DFT results

FeNi (C2/m), -1.6% uniaxial strain along [001]
functional: PET-OMat-S (machine-learned potential)
average volume per atom: 11.2 Å3/atom
measured: unstrained FeNi (P4/mmm): volume 11.49 Å³/atom (diffraction)

orthorhombic dinickel germanide, +6.75% shear strain between [010] and [001]
functional: r²SCAN
remark: doubtful: the average over energy may be far from the value at the Fermi level itself, and can even change the other way
mean density of states in a window of roughly ±0.4 eV centred on EF: 0.450 states/eV per atom

α-calcium fluoride, +0.5% biaxial strain in the (111) plane
functional: LDA
static relative permittivity: 7.4
measured: unstrained CaF2 (fluorite, Fm-3m): static permittivity 6.8 (298 K, colourless)

Mg3ZnO4 (Pm-3m), +2.25% shear strain between [001] and [110]
functional: PBEsol
static relative permittivity: 12.8

PtZrSi (F-43m), -0.5% biaxial strain in the (001) plane
functional: LDA
lowest zone-center optical phonon frequency (negative if imaginary): 219.3 cm-1

Li3Ti2Ir3B (R3m), on the lattice of Li3Zr2Ir3B
functional: PBEsol
magnetization M: 0.03 μ_B/atom

NbLi₆AsO₈ (P2), +2% uniaxial strain along [010]
functional: PET-MAD-S 1.6+D3(BJ) (machine-learned potential)
elastic strain energy: 1.687 meV atom⁻¹
applied uniaxial stress (σ > 0 for tension): 2.999 GPa

MgPb (Pmma), -1% uniaxial strain along [010]
functional: PBEsol
maximum distance from Mg to its first-shell neighbors: 3.867 Å

CsCl-type indium bismuthide
functional: LDA
calculated electronic band gap: 0.00 eV

hexagonal yttrium orthophosphate (P6₂22)
functional: PBEsol
conduction-band effective mass: 0.64 m₀

Cr₃Ge (Pm-3n)
functional: PBEsol
average volume per atom: 11.6 Å3/atom

L10 CuAu
functional: WC
remark: doubtful
average electron speed at the Fermi level: 9.470 10⁵ m/s

Ga₇P₆As (Imm2), +1% uniaxial strain along [100]
functional: LDA
mh* (harmonic average over directions): 0.170 m₀

HfS₂ (hafnium disulphide), ultrathin sheet, +1.5% biaxial strain in its plane
functional: PET-OMat-S (machine-learned potential)
remark: without LO-TO splitting
highest-frequency Γ mode without LO–TO splitting: 306 cm-1

Cd₆Se₅Te (Cm), +1.6% biaxial strain in the (100) plane
functional: bond-order (force field)
average volume per atom: 29.0 Å3/atom

MoTa₂CN₂ (Amm2)
functional: r²SCAN
unit-cell parameter a: 2.891 Å
unit cell dimension b: 9.144 Å
c: 5.170 Å
D_calc: 12.10 g/cm³
average nearest-neighbor distance: 2.064 Å
shortest Ta nearest-neighbour distance: 2.170 Å

rhombohedral germanium monotelluride
functional: PBE
lowest zone-center optical phonon frequency (negative if imaginary): 88.60 cm-1

Al₆CuIr (P-6m2)
functional: MACE-MPA-0 (machine-learned potential)
average volume per atom: 15.4 Å3/atom

ζ′-GaAg₂
functional: rSCAN
mean density of states in a window of roughly ±0.2 eV centred on EF: 0.274 states/eV per atom

Fe₂S₂O₉ (Fdd2)
functional: r²SCAN
magnetization M: 0.00 μ_B/atom

β′-AgZn (Pm-3m), +1% uniaxial strain along [111]
functional: PBE+SOC
mean density of states in a window of roughly ±0.2 eV centred on EF: 0.241 states/eV per atom
average electron speed at the Fermi level: 14.75 10⁵ m/s

Y3ScO6 (R3)
functional: r²SCAN
conduction-band effective mass: 0.75 m₀

GaZn₂Si (Fm-3m), at 12 GPa
functional: MACE-MPA-0 (machine-learned potential)
average volume per atom: 14.6 Å3/atom

TiF₃ (titanium(III) fluoride) (Pm-3m)
functional: SevenNet-l3i5 (machine-learned potential)
average volume per atom: 15.4 Å3/atom
measured: TiF3 (R-3c): volume 14.53 Å³/atom (diffraction)

ZrCe₃O₈ (C2/c)
functional: PBEsol
D_calc: 6.998 g/cm³
average nearest-neighbor distance: 2.199 Å
unit-cell parameter a: 10.64 Å
unit cell dimension b: 10.69 Å
c: 5.339 Å
∠(a, c) of the conventional cell: 90.35 °

WMo2S6 (P3m1)
functional: rev-vdW-DF2
average volume per atom: 17.9 Å3/atom

Sn₃Sr₂BaO₉ (P4/mmm)
functional: PBEsol
average volume per atom: 13.6 Å3/atom

V₂SeS (P-6m2)
functional: PBE
remark: not the ground state
mean density of states in a window of roughly ±0.2 eV centred on EF: 0.723 states/eV per atom
average electron speed at the Fermi level: 2.006 10⁵ m/s
spin polarization near the Fermi level: 31.86 %
largest local spin magnetic moment μ_spin: 1.626 μB

Ga₂Pd₂Sm (I4/mmm)
functional: LDA
unit-cell parameter a: 4.058 Å
c: 10.82 Å
D_calc: 9.371 g/cm³
average nearest-neighbor distance: 2.614 Å
shortest Pd nearest-neighbour distance: 2.482 Å
maximum distance from Pd to its first-shell neighbors: 2.482 Å
measured: a = 4.217, c = 10.414 Å (298 K, diffraction)

CoNi3SiGe3 (Pm), +2.25% shear strain between [100] and [010]
functional: PBEsol
mean density of states in a window of roughly ±0.2 eV centred on EF: 0.302 states/eV per atom
elastic strain energy: 2.623 meV atom⁻¹
shear stress component: 2.953 GPa

NbLa₃O₇ (Cmcm), +1.2% uniaxial strain along [100]
functional: PBEsol
calculated lowest direct bandgap: 3.103 eV

AgGaSe₂ (silver gallium diselenide) (P3m1), on the lattice of AgInSe2
functional: PBE
remark: doubtful
average electron speed at the Fermi level: 2.302 10⁵ m/s